Calculated properties

[GGA-PBE] (101) tetragonal CaCo2As2 surface (I4/mmm, No. 139), 11.2 Å slab: work function = 4.54 eV
[PBE+D3(BJ)+SOC] (001) fcc Cd surface, 9.0 Å slab: work function = 4.05 eV; vs experiment: Cd (P63/mmc): work function = 4.08 eV
[PBE+D3] (100) β-NaFeO2-type MgSiN2 surface, 13.2 Å slab: ionization energy = 4.59 eV
[DFT-LDA] monoclinic TiNb2Mo4 (Cm, No. 8), hafnium atom occupying a niobium lattice site (HfNb) (14-fold site), site fraction 1/8 (remark: doubtful: it includes the strain energy of another functional's geometry): substitution energy = 0.25 eV
[PBE+D3(BJ)] trigonal ZrSeTe (P3m1, No. 156), sheet, 3 layers thick: cleavage energy = 0.51 J/m2
[PET-OMAD-S (machine-learned potential)] monoclinic BaPI (Cc, No. 9): volume = 34.3 Å³/atom
[rev-vdW-DF2] (100) tetragonal PtGe4 surface (P4/nbm, No. 125), 12.0 Å slab: work function = 4.63 eV
[GGA-PBE] hexagonal Li3As (P6/mmm, No. 191), neutral lithium-site vacancy (VLi) (6-fold site), As-rich limit, 32-atom supercell: formation energy = 1.04 eV